Calculated properties

formula, space group, case, method, volume [Å³/atom], experiment
monoclinic Sr2Ge3O8, #12, -, r2SCAN, 13, -
B2 CoAl, #221, -, PBEsol, 11, -
IrP, Pnma, -, PBEsol, 14, -
hexagonal BaPtO3, #194, -, PBEsol, 15, -
Cs2U2O7, C2/m, +1.5% biaxial strain in the (001) plane, LDA, 19, -
rhombohedral Co6Al, #148, -, PBEsol, 11, -
rhombohedral Ta7Cu6, #166, (0001)-plane biaxial strain: +0.5%, r2SCAN, 15, -
rhombohedral InGa4PAs4, #160, at p = 4 GPa, GAM, 24, -
TiFePb, Cmcm, -, EAM (force field), 19, -
orthorhombic TaNiGe, #44, -, PBEsol, 14, -
monoclinic Ba2SnIn, #8, -3% uniaxial strain parallel to [100], PET-MAD-S 1.6 (machine-learned potential), 45, -
trigonal Ta2WSiC4, #156, (0001)-plane biaxial strain: +2.25%, PET-MAD-S 1.6 (machine-learned potential), 13, -
Pd2AuIn, P4/mmm, -, PET-OMat-S (machine-learned potential), 17, -
InGaNSb, P3m1, -, r2SCAN, 21, -
orthorhombic Ge2Si11C, #44, at p = 12 GPa, MACE-MPA-0 (machine-learned potential), 17, -
ZrB12, Fm-3m, -1% biaxial strain in the (001) plane, MACE-MPA-0 (machine-learned potential), 8, "unstrained ZrB12 (Fm-3m): volume = 7.81 Å³/atom (140 K, diffraction)"